Relaxed structures from a DFT study of interstitial Ar in As2Se3 (P21/c)

They can include metastable forms and reference structures, such as a clean host or a free molecule. Learned potentials proposed many of the starting structures, and made any amorphous part.

A periodic cell (ArAs48Se72, charge +1, atomic moments summing to 0.7 μB), relaxed in r2SCAN+rVV10:
121
Lattice="0.1042 9.9959 12.0943 -0.1042 9.9959 -12.0943 -12.9675 9.9959 -0.0064" pbc="T T T"
Ar -2.202 10.642 -10.665
Se -6.365 15.968 -10.267
As -11.246 17.891 -9.279
As -4.14 13.521 -8.713
Se -4.45 11.185 -8.126
Se -0.147 10.943 -7.891
Se -12.736 16.958 -7.587
Se -8.39 17.012 -7.544
Se -6.808 13.846 -7.194
Se -2.287 13.979 -7.221
As -5.978 11.766 -6.303
As -1.718 11.846 -6.253
As -10.349 21.739 -6.209
As -2.727 8.259 -6.026
As -11.362 18.226 -6.001
As -7.033 18.282 -5.94
Se -2.057 6.244 -4.93
Se -10.746 16.198 -4.892
Se -6.357 16.229 -4.906
Se -2.099 16.286 -4.856
Se -8.894 12.951 -4.651
Se -4.625 12.99 -4.655
Se -0.312 13.029 -4.625
Se -8.929 22.937 -4.602
Se -4.205 9.107 -4.282
Se -12.89 19.135 -4.32
Se -8.575 19.1 -4.235
Se -4.264 19.156 -4.117
As -4.762 6.989 -3.258
As -0.487 7.046 -3.266
As -9.154 16.978 -3.242
As -4.828 17.001 -3.195
As -0.49 17.007 -3.194
As -6.018 11.948 -2.929
As -10.3 11.957 -2.914
As -1.722 11.998 -2.907
As -10.355 21.93 -2.881
As -6.023 21.932 -2.835
Se -2.258 4.263 -2.095
Se -10.837 14.099 -1.939
Se -6.615 14.06 -1.925
Se -2.312 14.099 -1.882
Se -10.952 24.058 -1.913
Se -6.182 7.973 -1.52
Se -1.887 8.085 -1.529
Se -6.305 17.941 -1.478
Se -10.552 17.995 -1.507
Se -1.882 17.953 -1.424
Se -4.424 11.175 -1.279
Se -0.09 1.289 -1.223
Se -8.743 11.159 -1.237
Se -0.145 11.189 -1.247
Se -8.791 21.168 -1.184
Se -4.387 21.437 -1.083
As -4.048 3.76 -0.524
As -8.106 13.211 -0.18
As -3.828 13.218 -0.174
As -12.338 13.31 -0.192
As -12.461 23.227 -0.183
As -8.189 23.263 -0.188
As -4.759 6.884 0.137
As -0.461 6.917 0.071
As -5.008 16.565 0.086
As -0.494 16.626 0.091
As -9.181 16.748 0.107
As -9.092 26.698 0.08
Se -8.507 8.778 1.133
Se -4.368 18.581 1.143
Se -12.639 28.63 1.101
Se -4.242 8.984 1.171
Se -8.505 18.781 1.18
Se -12.767 18.935 1.154
Se -2.538 3.547 1.366
Se -10.998 12.011 1.409
Se -6.72 11.988 1.435
Se -2.417 12.029 1.447
Se -11.069 22.005 1.434
Se -6.672 22.173 1.417
Se -2.014 15.785 1.798
Se -10.718 15.947 1.84
Se -10.529 25.774 1.821
Se -6.504 15.78 1.85
Se -1.895 6.266 1.967
As -6.926 8.074 2.821
As -2.705 17.863 2.778
As -11.227 18.084 2.844
As -2.691 8.394 2.895
As -6.966 17.93 2.854
As -8.186 23.047 3.142
As -12.376 13.019 3.157
As -8.142 13.001 3.156
As -3.821 13.042 3.184
As -12.454 23.037 3.168
Se -8.699 20.895 4.106
Se -8.746 10.887 4.15
Se -4.426 10.93 4.194
Se -0.073 10.924 4.17
Se -3.999 7.214 4.584
Se -4.055 16.94 4.557
Se -8.394 16.984 4.603
Se -12.683 17.133 4.575
Se -10.827 13.818 4.828
Se -6.589 13.797 4.844
Se -2.233 13.813 4.844
Se -10.86 23.787 4.835
As -5.962 11.749 5.909
As -1.571 11.768 5.898
As -10.199 21.718 5.85
As -6.948 18.227 6.148
As -11.251 18.295 6.194
As -2.611 8.375 6.25
Se -10.646 16.208 7.202
Se -6.245 16.186 7.197
Se -4.561 12.968 7.505
Se -0.139 12.986 7.467
Se -12.739 19.137 7.941
Se -8.41 19.057 7.903
As -9.034 16.929 8.86
As -1.576 12.044 9.211
Se -6.707 14.079 10.064
Se -10.423 17.919 10.602

A periodic cell (ArAs48Se72), relaxed in r2SCAN+rVV10:
121
Lattice="0.1042 9.9959 12.0943 -0.1042 9.9959 -12.0943 -12.9675 9.9959 -0.0064" pbc="T T T"
Se -2.474 11.987 -10.619
Se -6.455 15.924 -10.185
As -11.358 17.986 -9.203
As -3.882 13.011 -8.899
Se -4.473 10.895 -7.901
Se -0.14 10.863 -7.827
Se -12.776 16.97 -7.486
Se -4.22 17.023 -7.455
Se -8.465 16.987 -7.448
Se -6.693 13.77 -7.218
Se -2.298 13.788 -7.241
As -6.025 11.71 -6.2
As -1.673 11.761 -6.146
As -10.316 21.741 -6.119
As -2.714 8.242 -5.911
As -11.357 18.144 -5.847
As -7.141 18.225 -5.776
Se -2.122 6.178 -4.852
Se -10.789 16.015 -4.894
Se -6.326 16.15 -4.881
Se -2.132 16.187 -4.859
Se -8.966 12.708 -4.611
Se -4.676 12.986 -4.595
Se -0.317 13.031 -4.547
Se -4.231 9.107 -4.193
Se -12.885 19.037 -4.159
Se -4.284 19.088 -4.131
Se -8.692 18.856 -3.987
As -9.064 16.549 -3.271
As -0.573 6.949 -3.162
As -4.809 6.993 -3.18
As -4.827 16.945 -3.155
As -0.539 16.928 -3.191
As -10.289 11.498 -2.914
As -6.038 11.915 -2.863
As -1.872 12.137 -2.881
As -5.932 22.081 -2.887
As -10.176 22.115 -2.812
Se -10.824 13.659 -2.013
Se -2.182 4.044 -1.868
Se -6.687 14.007 -1.854
Se -2.476 14.24 -1.858
Se -10.92 24.173 -1.818
Se -6.237 7.994 -1.454
Se -1.909 17.973 -1.457
Se -1.965 7.96 -1.423
Se -10.61 16.685 -1.405
Se -6.305 17.863 -1.431
Se -8.663 10.955 -1.207
Se -4.448 11.202 -1.174
Se -4.414 21.204 -1.21
Se -8.467 21.449 -1.195
Se -0.43 11.36 -1.149
Ar -10.864 19.622 -1.083
As -12.353 13.105 -0.202
As -8.199 13.071 -0.17
As -3.724 3.243 -0.144
As -3.895 13.278 -0.113
As -12.491 23.336 -0.148
As -7.868 23.461 -0.13
As -0.638 6.679 0.202
As -4.847 6.779 0.17
As -4.807 16.725 0.159
As -0.506 16.753 0.15
As -9.148 26.743 0.165
As -9.016 16.357 0.363
Se -8.558 18.616 1.106
Se -4.207 8.829 1.224
Se -4.181 18.81 1.16
Se -12.81 28.789 1.213
Se -0.01 8.709 1.278
Se -8.538 8.799 1.252
Se -11.094 22.052 1.389
Se -6.592 22.077 1.448
Se -11.015 11.9 1.48
Se -6.743 11.954 1.484
Se -2.425 12.081 1.455
Se -2.166 5.859 1.92
Se -2.025 15.921 1.872
Se -10.679 25.876 1.866
Se -10.718 15.775 2.016
Se -6.201 15.883 1.967
As -6.946 18.023 2.818
As -2.613 18.049 2.846
As -6.967 8.034 2.924
As -2.677 8 2.917
As -11.318 17.954 2.872
As -8.094 22.997 3.148
As -12.426 12.947 3.187
As -8.143 12.975 3.205
As -3.802 13.056 3.216
As -12.461 22.996 3.169
Se -0.105 10.867 4.127
Se -8.656 20.835 4.054
Se -4.388 10.923 4.182
Se -8.715 10.875 4.261
Se -12.708 16.968 4.619
Se -8.318 16.995 4.565
Se -4.011 17.024 4.575
Se -10.837 23.693 4.826
Se -10.879 13.758 4.872
Se -6.578 13.794 4.864
Se -2.186 13.792 4.867
As -10.217 21.591 5.788
As -1.57 11.713 5.892
As -5.854 11.768 5.931
As -2.693 8.258 6.217
As -11.287 18.197 6.189
As -6.908 18.209 6.154
Se -10.62 16.146 7.229
Se -6.242 16.175 7.222
Se -0.112 12.867 7.498
Se -4.395 13.022 7.455
Se -8.776 13.065 7.489
Se -12.801 19.038 7.899
Se -8.438 19.017 7.867
As -9.033 16.909 8.888
As -1.562 11.905 9.223
Se -6.243 14.243 10.214
Se -10.433 17.932 10.619
Se -0.066 11.058 10.929

A periodic cell (ArAs48Se72, charge +2), relaxed in r2SCAN+rVV10:
121
Lattice="0.1042 9.9959 12.0943 -0.1042 9.9959 -12.0943 -12.9675 9.9959 -0.0064" pbc="T T T"
Se -13.016 18.942 -10.868
Se -2.449 11.994 -10.569
Se -6.452 15.907 -10.258
As -11.483 18.199 -9.194
As -3.85 13.006 -8.847
Se -4.433 10.891 -7.847
Se -0.124 10.906 -7.816
Se -12.793 17.017 -7.559
Se -8.421 17.02 -7.514
Se -6.622 13.782 -7.207
Se -2.286 13.797 -7.174
As -10.181 21.665 -6.213
As -5.963 11.736 -6.143
As -1.665 11.748 -6.112
As -2.769 8.224 -5.917
As -11.374 18.212 -5.908
As -7.05 18.227 -5.878
Se -2.106 6.175 -4.874
Se -10.761 16.135 -4.903
Se -6.421 16.162 -4.855
Se -2.076 16.19 -4.833
Se -8.99 13.009 -4.598
Se -4.559 12.966 -4.559
Se -0.26 12.981 -4.513
Se -4.28 9.077 -4.202
Se -8.62 19.035 -4.192
Se -12.902 19.071 -4.205
Se -4.282 19.065 -4.195
As -4.864 6.959 -3.212
As -0.533 6.967 -3.198
As -9.195 16.907 -3.21
As -4.872 16.955 -3.176
As -0.558 17.056 -3.169
As -6.029 11.958 -2.886
As -10.059 22.008 -2.912
As -10.344 11.979 -2.828
As -5.888 21.979 -2.843
As -1.553 12.03 -2.691
Se -10.194 24.264 -2.087
Se -2.525 14.127 -1.955
Se -6.6 14.084 -1.89
Se -2.256 4.117 -1.757
Se -10.911 14.09 -1.81
Se -6.233 8.027 -1.462
Se -1.933 8.017 -1.486
Se -10.579 17.932 -1.475
Se -6.288 17.967 -1.471
Se -2.007 18.127 -1.498
Se -8.737 11.188 -1.196
Se -4.507 11.164 -1.18
Se -8.524 21.126 -1.248
Se -4.354 21.176 -1.159
Se -0.081 1.196 -1.117
Se -12.768 21.894 -1
As -12.366 24.266 -1.036
As -3.93 13.26 -0.179
As -8.844 6.969 -0.086
As -12.404 13.243 -0.068
As -8.079 13.238 -0.144
As -7.975 23.147 -0.102
As -3.765 3.232 -0.049
As -0.577 6.733 0.101
As -4.816 6.775 0.129
As -9.192 16.668 0.106
As -4.859 16.762 0.119
As -0.651 16.947 0.133
Se -4.186 8.813 1.206
Se -8.449 8.891 1.244
Se -8.487 18.698 1.155
Se -12.905 18.761 1.163
Se -4.294 18.823 1.202
Se -6.641 12.02 1.442
Se -2.403 12.073 1.364
Se -11.698 24.309 1.366
Se -10.991 12.01 1.513
Se -6.628 21.904 1.537
Ar -10.682 21.182 1.575
Se -2.093 5.863 1.822
Se -10.726 15.846 1.823
Se -6.332 15.833 1.832
Se -2.127 15.98 1.826
Se -10.294 26.124 1.879
As -11.313 17.946 2.827
As -6.949 17.933 2.843
As -6.856 8.015 2.895
As -2.622 7.969 2.866
As -2.729 18.056 2.879
As -3.757 12.968 3.138
As -8.039 13.029 3.175
As -8.044 22.932 3.234
As -12.373 13.016 3.263
As -12.88 22.656 3.496
Se -8.578 10.881 4.13
Se -4.251 10.892 4.207
Se -8.641 20.863 4.323
Se -4.042 6.963 4.593
Se -0.217 10.526 4.562
Se -12.679 16.906 4.567
Se -8.364 16.942 4.568
Se -4.059 16.956 4.603
Se -1.871 13.692 4.708
Se -6.449 13.798 4.836
Se -11.101 23.658 4.809
Se -10.767 13.749 4.917
As -5.814 11.753 5.907
As -10.249 21.697 5.952
As -11.292 18.204 6.129
As -6.947 18.217 6.109
As -2.666 8.216 6.185
As -1.643 11.681 6.183
Se -6.343 16.181 7.231
Se -10.689 16.195 7.256
Se -8.549 12.855 7.377
Se -4.416 13.037 7.48
Se -0.181 12.973 7.616
Se -8.483 19.153 7.766
Se -12.792 19.124 7.862
As -9.019 17.041 8.78
As -1.588 11.982 9.373
Se -6.356 14.088 10.296
Se -10.356 18.044 10.588

A periodic cell (ArAs48Se72, charge -2), relaxed in r2SCAN+rVV10:
121
Lattice="0.1042 9.9959 12.0943 -0.1042 9.9959 -12.0943 -12.9675 9.9959 -0.0064" pbc="T T T"
As -9.338 17.024 -11.861
Se -2.589 12.029 -10.569
Se -6.489 15.901 -10.226
As -10.969 17.009 -9.946
As -4.093 13.021 -8.9
Ar -10.84 19.655 -8.731
Se -4.623 10.891 -7.897
Se -0.506 10.99 -7.922
Se -8.49 17.134 -7.554
Se -0.092 6.953 -7.418
Se -6.828 13.768 -7.245
Se -2.609 13.875 -7.192
As -6.128 11.739 -6.17
As -1.919 11.806 -6.181
As -10.131 21.701 -6.231
As -11.637 18.102 -5.995
As -2.541 8.08 -5.942
As -7.082 18.253 -5.91
Se -10.818 16.105 -4.885
Se -2.09 16.129 -4.869
Se -6.414 16.186 -4.899
Se -2.25 6.04 -4.744
Se -9.025 12.925 -4.553
Se -0.365 12.879 -4.622
Se -4.722 12.983 -4.582
Se -8.929 22.97 -4.566
Se -4.197 9.076 -4.26
Se -8.624 19.033 -4.207
Se -4.213 19.06 -4.185
Se -0.087 8.95 -4.128
As -9.247 16.894 -3.256
As -4.796 7.016 -3.195
As -4.85 16.944 -3.211
As -0.52 16.923 -3.207
As -0.618 6.831 -3.143
As -1.747 11.838 -2.9
As -10.358 21.836 -2.923
As -6.001 22.007 -2.873
As -10.393 11.939 -2.795
As -6.075 11.942 -2.837
Se -2.253 13.969 -1.866
Se -11.019 14.071 -1.852
Se -6.626 14.09 -1.879
Se -10.979 23.893 -1.86
Se -2.313 4.023 -1.828
Se -6.217 8.031 -1.458
Se -10.631 17.896 -1.494
Se -1.944 17.918 -1.496
Se -6.258 17.961 -1.497
Se -2.013 7.839 -1.393
Se -0.143 10.922 -1.348
Se -8.755 21.073 -1.273
Se -4.499 11.156 -1.175
Se -4.516 21.167 -1.156
Se -0.187 1.148 -1.075
Se -8.793 11.236 -1.113
As -12.516 22.949 -0.189
As -8.251 23.136 -0.16
As -3.86 3.226 -0.116
As -3.776 13.196 -0.135
As -12.566 13.271 -0.142
As -8.112 13.312 -0.116
As -0.585 16.528 0.009
As -4.888 6.729 0.128
As -9.197 16.722 0.103
As -4.831 16.757 0.101
As -0.599 6.632 0.175
Se -8.162 9.033 1.115
Se -12.638 28.39 1.111
Se -4.173 8.763 1.197
Se -12.893 18.7 1.174
Se -8.556 18.777 1.16
Se -4.163 18.782 1.169
Se -2.39 11.92 1.442
Se -11.17 21.647 1.431
Se -11.145 12.167 1.481
Se -6.614 12.189 1.465
Se -6.823 21.939 1.458
Se -11.165 24.798 1.573
Se -2.121 15.792 1.772
Se -10.675 15.86 1.845
Se -6.36 15.919 1.82
Se -2.095 5.823 1.918
As -2.531 17.936 2.793
As -11.301 17.963 2.845
As -6.963 18.025 2.824
As -2.625 7.972 2.876
As -6.842 8.063 2.855
As -12.452 22.897 3.134
As -3.693 13.001 3.214
As -8.28 22.898 3.184
As -12.544 13.088 3.251
As -7.884 13.237 3.267
Se -4.347 10.908 4.232
Se -8.775 20.786 4.247
Se -0.039 10.703 4.343
Se -8.217 11.118 4.312
Se -3.948 16.991 4.534
Se -4.067 7.013 4.601
Se -12.65 16.891 4.583
Se -8.32 16.995 4.571
Se -10.901 23.687 4.822
Se -10.878 13.722 4.885
Se -2.084 13.736 4.857
Se -6.244 13.977 4.888
As -1.552 11.649 5.945
As -10.334 21.654 5.947
As -5.807 11.88 5.96
As -2.618 8.196 6.182
As -11.28 18.17 6.169
As -6.902 18.229 6.172
Se -10.583 16.16 7.27
Se -6.297 16.198 7.264
Se -0.179 12.881 7.586
Se -4.397 13.071 7.611
Se -12.814 19.032 7.871
Se -8.448 19.098 7.857
As -9.01 17.013 8.933
As -1.616 11.881 9.288
Se -6.59 14.072 10.28
Se -10.451 18.07 10.591

A periodic cell (ArAs48Se72, charge -1, atomic moments summing to 0.6 μB), relaxed in r2SCAN+rVV10:
121
Lattice="0.1042 9.9959 12.0943 -0.1042 9.9959 -12.0943 -12.9675 9.9959 -0.0064" pbc="T T T"
Se -2.553 12.078 -10.563
Se -6.424 15.885 -10.251
As -11.366 17.115 -9.325
As -4.063 13.069 -8.898
Ar -10.828 19.866 -8.686
Se -4.593 10.939 -7.89
Se -0.565 11.031 -7.911
Se -8.404 17.047 -7.52
Se -12.906 16.725 -7.445
Se -6.805 13.804 -7.228
Se -2.604 13.952 -7.187
As -6.111 11.772 -6.165
As -1.927 11.891 -6.155
As -10.09 21.732 -6.18
As -11.451 18.053 -5.971
As -2.712 8.23 -5.928
As -7.007 18.247 -5.918
Se -2.158 6.161 -4.856
Se -10.703 16.072 -4.86
Se -6.346 16.198 -4.877
Se -2.084 16.172 -4.858
Se -4.721 13.024 -4.566
Se -0.351 12.959 -4.611
Se -8.991 12.914 -4.539
Se -8.893 23.037 -4.542
Se -4.209 9.126 -4.214
Se -12.899 18.968 -4.246
Se -8.578 19.055 -4.234
Se -4.192 19.105 -4.196
As -0.551 6.887 -3.197
As -4.803 7.024 -3.183
As -9.149 16.937 -3.222
As -0.491 16.937 -3.198
As -4.793 16.997 -3.192
As -1.724 11.929 -2.884
As -10.323 21.934 -2.882
As -5.942 22.048 -2.867
As -10.367 11.935 -2.777
As -6.078 11.98 -2.827
Se -10.972 14.082 -1.853
Se -2.287 4.08 -1.846
Se -2.267 14.035 -1.839
Se -6.636 14.109 -1.842
Se -10.952 23.997 -1.832
Se -1.927 7.928 -1.475
Se -6.215 8.019 -1.469
Se -10.573 17.936 -1.505
Se -6.222 18.012 -1.487
Se -1.878 17.956 -1.464
Se -0.119 11.029 -1.313
Se -4.484 11.183 -1.184
Se -8.731 21.134 -1.246
Se -0.191 1.195 -1.088
Se -8.78 11.215 -1.085
Se -4.457 21.213 -1.15
As -12.572 13.322 -0.169
As -12.473 23.039 -0.15
As -3.816 3.278 -0.115
As -3.779 13.212 -0.116
As -8.107 13.286 -0.081
As -8.168 23.178 -0.134
As -0.538 6.711 0.136
As -4.83 6.759 0.119
As -0.56 16.571 0.085
As -9.17 16.745 0.116
As -4.816 16.785 0.106
As -9.19 26.695 0.054
Se -8.495 8.727 1.132
Se -12.841 18.772 1.147
Se -4.159 8.811 1.166
Se -8.534 18.805 1.16
Se -4.149 18.818 1.179
Se -12.679 28.448 1.232
Se -2.366 11.945 1.444
Se -11.092 21.75 1.434
Se -6.624 12.098 1.472
Se -11.168 12.223 1.464
Se -6.768 21.96 1.475
Se -11.096 25.047 1.726
Se -2.141 15.817 1.812
Se -10.673 15.897 1.839
Se -6.341 15.937 1.819
Se -2.05 5.896 1.865
As -6.919 8.022 2.801
As -2.593 8.039 2.841
As -11.285 18.004 2.839
As -6.946 18.045 2.825
As -2.582 17.96 2.826
As -12.4 22.943 3.149
As -3.692 13.008 3.208
As -8.24 22.93 3.192
As -12.554 13.111 3.258
As -7.864 13.17 3.278
Se -4.322 10.923 4.248
Se -8.72 20.802 4.232
Se -0.021 10.752 4.311
Se -8.136 11.087 4.407
Se -4.027 7.076 4.57
Se -12.671 16.938 4.551
Se -8.314 17.014 4.564
Se -4.026 17.023 4.562
Se -2.082 13.754 4.847
Se -10.837 13.713 4.858
Se -6.23 13.984 4.88
Se -10.84 23.669 4.852
As -1.524 11.679 5.938
As -5.758 11.914 5.99
As -10.269 21.625 5.953
As -11.289 18.199 6.148
As -2.582 8.241 6.177
As -6.932 18.265 6.169
Se -10.614 16.154 7.192
Se -6.266 16.231 7.244
Se -0.15 12.926 7.567
Se -4.349 13.138 7.622
Se -12.783 19.052 7.887
Se -8.477 19.093 7.86
As -9.048 16.965 8.868
As -1.609 11.936 9.265
Se -6.538 14.11 10.284
Se -10.455 17.933 10.591

A periodic cell (ArAs48Se72), relaxed in r2SCAN+rVV10:
121
Lattice="0.1042 9.9959 12.0943 -0.1042 9.9959 -12.0943 -12.9675 9.9959 -0.0064" pbc="T T T"
Se -6.354 15.987 -10.223
As -11.188 17.865 -9.197
As -4.036 13.437 -8.819
Se -4.416 11.13 -8.107
Se -0.207 10.953 -7.964
Se -12.753 16.976 -7.537
Se -8.37 17.023 -7.495
Se -6.748 13.841 -7.219
Se -2.289 13.968 -7.217
As -5.951 11.765 -6.307
As -1.72 11.839 -6.261
As -10.366 21.722 -6.206
As -2.742 8.269 -5.954
As -11.392 18.242 -5.939
As -7.025 18.301 -5.892
Se -2.092 6.246 -4.862
Se -10.772 16.21 -4.851
Se -6.347 16.239 -4.882
Se -2.125 16.3 -4.83
Se -8.843 12.996 -4.664
Se -4.61 13.008 -4.653
Se -0.298 13.011 -4.629
Se -8.963 22.922 -4.594
Se -4.242 9.133 -4.239
Se -12.912 19.133 -4.247
Se -8.576 19.098 -4.184
Se -4.272 19.167 -4.046
As -4.817 7.027 -3.198
As -0.531 7.046 -3.184
As -9.173 16.974 -3.203
As -0.483 16.974 -3.178
As -4.847 17.003 -3.149
As -10.268 12.019 -2.924
As -6.007 11.987 -2.92
As -1.722 12.012 -2.899
As -10.369 21.919 -2.856
As -6.035 21.965 -2.833
Se -2.257 4.212 -2.024
Se -6.629 14.094 -1.916
Se -2.286 14.129 -1.891
Se -10.792 14.156 -1.936
Se -10.957 24.056 -1.901
Se -6.214 8.043 -1.467
Se -1.936 8.091 -1.474
Se -6.363 17.926 -1.452
Se -10.58 17.986 -1.477
Se -1.848 17.921 -1.396
Se -4.422 11.231 -1.254
Se -12.906 11.294 -1.311
Se -8.733 11.187 -1.235
Se -0.17 11.205 -1.216
Se -8.789 21.174 -1.171
Se -4.422 21.366 -1.129
As -3.954 3.627 -0.369
As -8.12 13.239 -0.166
As -12.325 13.326 -0.216
As -3.813 13.281 -0.175
As -12.468 23.245 -0.162
As -8.172 23.264 -0.17
As -5.08 16.567 0.141
As -9.215 16.745 0.143
As -9.06 26.698 0.132
As -4.751 6.922 0.173
As -0.591 6.883 0.198
As -0.462 16.656 0.163
Ar -2.085 20.332 0.943
Se -8.514 8.793 1.181
Se -4.275 9.039 1.2
Se -4.542 18.58 1.24
Se -8.551 18.78 1.219
Se -12.769 18.926 1.16
Se -12.53 28.633 1.17
Se -2.385 3.265 1.415
Se -6.718 12.023 1.446
Se -10.993 12.05 1.407
Se -11.069 22.02 1.445
Se -6.671 22.133 1.418
Se -2.427 12.088 1.46
Se -2.055 15.865 1.838
Se -6.596 15.753 1.889
Se -10.752 15.94 1.873
Se -10.471 25.751 1.888
Se -2.108 6.326 2.015
As -2.798 17.928 2.827
As -6.907 8.09 2.862
As -2.647 8.49 2.905
As -7.033 17.903 2.903
As -11.269 18.082 2.865
As -12.396 13.048 3.147
As -8.152 23.044 3.148
As -8.153 13.011 3.177
As -3.828 13.107 3.195
As -12.431 23.07 3.182
Se -8.699 20.898 4.119
Se -8.738 10.885 4.165
Se -4.419 10.99 4.195
Se -0.076 10.963 4.175
Se -3.981 7.306 4.608
Se -4.07 16.957 4.619
Se -12.735 17.131 4.594
Se -8.472 16.957 4.656
Se -10.846 13.803 4.84
Se -10.828 23.802 4.845
Se -6.609 13.817 4.867
Se -2.23 13.859 4.851
As -5.942 11.777 5.923
As -1.581 11.804 5.892
As -10.169 21.739 5.874
As -7.016 18.229 6.173
As -11.273 18.276 6.2
As -2.621 8.412 6.305
Se -10.677 16.195 7.233
Se -6.281 16.206 7.239
Se -4.543 12.993 7.521
Se -0.155 13.024 7.465
Se -8.467 19.058 7.939
Se -12.733 19.114 7.974
As -9.056 16.918 8.889
As -1.532 12.032 9.221
Se -6.678 14.11 10.115
Se -10.427 17.892 10.655

A periodic cell (ArAs24Se36), relaxed in r2SCAN+rVV10:
61
Lattice="0 9.9959 0 0.1042 0 12.0943 12.9675 0 0.0064" pbc="T T T"
As 8.033 6.988 0.029
As 12.176 6.707 0.07
As 4.027 6.963 0.091
Se 0.043 8.631 1.226
Se 4.582 9.021 1.186
Se 8.604 9.025 1.17
Se 2.03 1.715 1.497
Se 10.518 2.031 1.47
Se 6.265 2.167 1.501
Se 10.269 6.007 1.532
Se 2.697 6.012 1.835
Se 6.599 6.036 1.8
Ar 12.906 5.014 2.523
As 1.78 8.022 2.821
As 10.158 8.046 2.779
As 6.072 8.136 2.869
As 9.205 3.043 3.247
As 4.825 3.1 3.23
As 0.49 2.364 3.284
Se 4.346 0.947 4.231
Se 8.532 0.945 4.235
Se 12.93 0.412 4.513
Se 8.844 6.999 4.552
Se 4.611 7.11 4.553
Se 0.523 7.012 4.668
Se 1.912 3.585 4.868
Se 10.871 3.658 4.888
Se 6.395 3.897 4.886
As 7.044 1.847 5.947
As 11.382 1.613 6.02
As 2.819 1.689 5.98
As 10.333 8.184 6.109
As 6.014 8.316 6.163
As 1.836 8.255 6.261
Se 10.943 6.148 7.204
Se 6.667 6.272 7.219
Se 2.443 6.176 7.272
Se 4.124 3.039 7.545
Se 8.477 3.061 7.534
Se 12.791 2.865 7.58
Se 8.883 9.138 7.816
Se 0.17 9.063 7.876
Se 4.513 9.145 7.894
As 12.536 6.949 8.844
As 3.982 7.024 8.943
As 8.176 7.104 8.906
As 7.012 2.088 9.225
As 11.397 1.891 9.326
As 2.765 1.966 9.269
Se 6.441 4.21 10.245
Se 2.121 4.034 10.324
Se 10.871 4.039 10.292
Se 11.118 8.031 10.524
Se 6.751 8.278 10.493
Se 2.533 8.009 10.637
Se 4.368 1.233 10.925
Se 8.534 1.241 10.901
Se 12.983 1.044 10.953
As 9.255 3.267 11.945
As 0.698 3.041 12.041
As 4.942 3.318 11.956

A periodic cell (ArAs24Se36, charge +2), relaxed in r2SCAN+rVV10 with forces of up to 0.19 eV/Å left:
61
Lattice="0 9.9959 0 0.1042 0 12.0943 12.9675 0 0.0064" pbc="T T T"
As 12.349 6.641 0.142
As 3.716 6.809 0.108
As 8.024 6.747 0.173
Se 4.29 8.911 1.079
Se 12.932 8.7 1.192
Se 8.829 8.771 1.172
Se 2.096 1.791 1.395
Se 10.563 1.981 1.424
Se 6.017 2.259 1.4
Se 2.236 5.897 1.832
Se 10.822 5.778 1.866
Se 6.453 6.079 1.894
As 3.97 2.948 2.578
As 1.586 7.991 2.834
As 5.917 8.284 2.758
As 10.305 7.913 2.875
As 0.333 2.939 3.149
As 9.314 3.009 3.231
Se 12.991 0.743 4.123
Se 8.698 0.858 4.142
Se 4.33 1.107 4.07
Ar 5.518 4.451 4.645
Se 0.221 6.968 4.577
Se 8.782 7.02 4.571
Se 4.475 7.534 4.565
Se 11.178 3.69 4.711
Se 1.925 3.807 4.772
As 2.697 1.761 5.779
As 11.521 1.593 5.888
As 7.347 1.617 5.968
Se 8.048 3.921 6.226
As 10.281 8.118 6.18
As 1.591 8.226 6.182
As 5.891 8.563 6.241
Se 10.896 6.053 7.219
Se 2.348 6.197 7.182
Se 6.435 6.449 7.183
Se 4.13 2.98 7.351
Se 12.884 2.811 7.538
Se 8.952 2.393 7.73
Se 8.846 9.011 7.945
Se 13.014 8.98 7.921
Se 4.301 9.232 7.968
As 12.466 6.839 8.89
As 8.096 6.947 8.896
As 3.832 7.04 8.902
As 2.79 1.964 9.09
As 11.6 1.76 9.339
As 6.895 1.826 9.379
Se 2.188 4.091 10.091
Se 6.65 4.132 10.065
Se 10.937 3.919 10.25
Se 11.06 7.842 10.618
Se 2.357 7.978 10.61
Se 6.765 8.002 10.642
Se 4.504 1.328 10.741
Se 0.258 1.107 10.97
Se 8.492 1.131 11.04
As 4.989 3.488 11.716
As 9.297 3.231 11.919
As 0.821 3.253 11.894

A periodic cell (ArAs24Se36, charge -2), relaxed in r2SCAN+rVV10:
61
Lattice="0 9.9959 0 0.1042 0 12.0943 12.9675 0 0.0064" pbc="T T T"
As 3.686 6.7 0.231
As 7.974 6.765 0.162
As 12.296 6.776 0.204
Se 6.283 2.04 1.071
Se 0.068 8.828 1.218
Se 4.273 8.81 1.196
Se 8.509 8.854 1.218
Se 1.948 2.037 1.415
Se 10.904 2.222 1.366
Se 6.421 5.892 1.821
Se 10.746 6.013 1.895
Se 2.166 5.886 1.974
As 10.2 8.23 2.834
As 1.591 8.042 2.921
As 5.884 8.093 2.873
As 4.943 2.797 2.976
As 9.273 2.948 3.116
As 0.805 2.989 3.395
Se 4.734 0.653 3.999
Se 9.013 0.785 3.961
Se 13.001 0.893 4.264
Se 6.597 3.617 4.584
Se 4.554 6.999 4.648
Se 0.124 7.073 4.613
Se 8.854 7.218 4.615
Se 10.789 3.834 4.815
Se 2.51 3.578 5.023
As 6.793 1.443 5.607
As 11.327 1.76 5.848
As 10.294 8.387 6.216
As 1.538 8.259 6.252
As 5.841 8.252 6.305
As 2.811 1.627 6.496
Ar 4.542 4.58 7.14
Se 7.012 6.316 7.141
Se 5.033 1.596 7.342
Se 8.458 2.851 7.344
Se 1.822 6.154 7.338
Se 10.894 6.303 7.254
Se 12.748 3.015 7.47
Se 13.002 9.182 7.977
Se 8.844 9.272 7.979
Se 4.284 8.747 8.107
As 3.505 6.663 9.035
As 8.311 7.124 8.966
As 12.436 7.05 8.985
As 2.226 1.815 9.145
As 7.237 1.96 9.2
As 11.267 2.086 9.191
Se 1.992 4.005 10.035
Se 6.541 4.088 10.078
Se 10.889 4.237 10.195
Se 4.133 1.213 10.647
Se 6.707 7.983 10.608
Se 2.309 7.881 10.736
Se 11.022 8.074 10.732
Se 12.797 1.22 10.926
Se 8.89 1.304 10.906
As 4.904 3.25 11.671
As 0.513 3.249 11.98
As 9.443 3.361 11.974
